{"compound": "Ca2CdO3", "space_group": "C2/m, no. 12", "method": "r²SCAN", "formation energy [eV atom⁻¹]": -2.58}
{"compound": "Be3WN4", "space_group": "P-43m, no. 215", "system": "carriers: holes", "method": "HSE06 without spin-orbit coupling, at 300 K", "HSE06 hole DOS effective mass without spin-orbit coupling [m0]": 3.26}
{"compound": "Zr3TaC4(201) surface", "space_group": "Cmmm, no. 65", "method": "r²SCAN", "E_surf [J/m^2]": 1.62}
{"compound": "Cu24Al7Sn", "space_group": "Imm2", "system": "(011) surface", "method": "r²SCAN", "E_surf [J/m^2]": 1.50}
{"compound": "alpha-quartz-type beryllium difluoride", "method": "r²SCAN+rVV10", "net magnetic moment μ [μB/atom]": 0.00}
{"compound": "LaCdPSe", "space_group": "P3m1, no. 156", "method": "r²SCAN+rVV10", "formation energy [eV atom⁻¹]": -1.31}
{"compound": "Be4ThN4", "space_group": "I41/amd", "method": "r²SCAN", "net magnetic moment μ [μB/atom]": 0.00}
{"compound": "ordered ScTe0.5Se0.5", "space_group": "R-3m, no. 166", "method": "r²SCAN", "density [g/cc]": 5.39, "energy above the convex hull of competing phases [meV per atom]": 58, "cohesion energy [eV atom⁻¹]": 4.77, "density of states at the Fermi level [per eV per atom]": 0.56}
{"compound": "RbCu2I3", "space_group": "Pnma, no. 62", "method": "r²SCAN+rVV10", "density [g/cc]": 4.99, "energy above the convex hull of competing phases [meV per atom]": 5, "cohesion energy [eV atom⁻¹]": 2.94}
{"compound": "Ca3V12O29(BO3)", "space_group": "P1, no. 1", "system": "(10-1) surface plane", "method": "r²SCAN", "remark": "may be polar", "E_surf [J/m^2]": 0.55}
{"compound": "Sc8ThN9", "space_group": "I4/mmm, no. 139", "method": "GGA-PBEsol", "net magnetic moment μ [μB/atom]": 0.00}
{"compound": "RhCuGa2(100) surface", "space_group": "P21, no. 4", "method": "RPA, on RPBE's structures", "H adsorption energy (RPA) [eV]": -0.13}
{"compound": "Al12Hf35N25", "space_group": "C2/m, no. 12", "method": "r²SCAN", "density [g/cc]": 11.67, "cohesion energy [eV atom⁻¹]": 6.81, "density of states at the Fermi level [per eV per atom]": 0.247}
{"compound": "rubidium beryllium borate fluoride(0001) surface", "space_group": "R32, no. 155", "system": "alternate slab termination", "method": "r²SCAN", "remark": "may be polar", "E_surf [J/m^2]": 1.69}
{"compound": "HgBeTe2(001) surface", "space_group": "I-42d, no. 122", "method": "r²SCAN+rVV10", "E_surf [J/m^2]": 0.43}
{"compound": "SrHg4O5", "space_group": "I4/m, no. 87", "method": "r²SCAN", "cell volume per atom [A^3/atom]": 15.0}
{"compound": "Hf2Be17", "space_group": "R-3m, no. 166", "method": "r²SCAN", "bulk modulus [GPa]": 134}
{"compound": "YMgInS4", "space_group": "P4122", "system": "F on S's site", "method": "the study of a defect in HSE06 (with r²SCAN+rVV10's lattice and size correction)", "HSE06 depth of the F donor level below the CBM [eV]": 0.69, "defect acceptor ionization energy EA − EV calculated with HSE06 [eV]": 2.71, "depth of the deepest CTL from the closest band edge (HSE06 hybrid functional) [eV]": 0.69}
{"compound": "CuSi2O5", "space_group": "C2/m, no. 12", "method": "r²SCAN+U+rVV10", "remark": "the magnetic order is undecided", "net magnetic moment μ [μB/atom]": 0.12}
{"compound": "MgZn3O4", "space_group": "Pmn21", "system": "(010) surface, slab: large", "method": "the study of adsorption in HSE06 (starting from r²SCAN's structures)", "remark": "at this coverage", "ΔE_H* (HSE06) [eV]": 0.32}
{"compound": "Y23Al8RhO48", "space_group": "P1", "method": "r²SCAN", "formation energy [eV atom⁻¹]": -3.63}
{"compound": "Cr9Si2O15(CH3)2(BO3)", "space_group": "P3, no. 143", "method": "r²SCAN+U+rVV10", "cell volume per atom [A^3/atom]": 11.4}
{"compound": "Al4SiC4", "space_group": "Pmmn, no. 59", "method": "DFT-LDA", "modulus of rigidity [GPa]": 126, "E-modulus [GPa]": 307}
{"compound": "pyrochlore scandium pyrosilicate", "space_group": "Fd-3m, no. 227", "method": "HSE", "net magnetic moment μ [μB/atom]": 0.00}
{"compound": "GaB2N3", "space_group": "Cmc21, no. 36", "method": "a calculation of effective masses (r²SCAN on HSE06's structure, without spin-orbit coupling)", "separation ΔE between the top valence band and the next lower band at the hole band edge [eV]": 0.01}
{"compound": "CsHg2", "space_group": "Imma", "method": "r²SCAN+rVV10", "formation energy [eV atom⁻¹]": -0.28}
{"compound": "ScNiB3", "space_group": "Cmcm", "system": "(010) surface", "method": "r²SCAN", "remark": "on (010), with the saddle 0.47 eV below the gas", "r²SCAN barrier height Eb for dissociative chemisorption of gaseous H2S [eV]": 0.00}
{"compound": "La3Si6N11", "space_group": "P4bm, no. 100", "method": "HSE", "formation energy [eV atom⁻¹]": -1.42}
{"compound": "body-centered cubic elemental potassium", "method": "r²SCAN+rVV10", "cell volume per atom [A^3/atom]": 74.6, "measured": "volume = 71.77 Å³/atom (66 K, diffraction)"}
{"compound": "Na3LiMo6Se8", "space_group": "P-1", "system": "(111) surface", "method": "r²SCAN", "E_surf [J/m^2]": 0.46}
{"compound": "Ti3Sn2O8", "space_group": "Pbam, no. 55", "method": "HSE", "theoretical lowest direct bandgap [eV]": 2.59}
{"compound": "PaAl3", "space_group": "Pm-3m, no. 221", "method": "r²SCAN", "r.m.s. velocity on the Fermi surface [10⁵ m/s]": 4.75, "plasma frequency ωp along a [eV]": 5.94, "Drude plasma frequency for E ∥ b [eV]": 5.94, "Drude plasma frequency for E ∥ c [eV]": 5.94}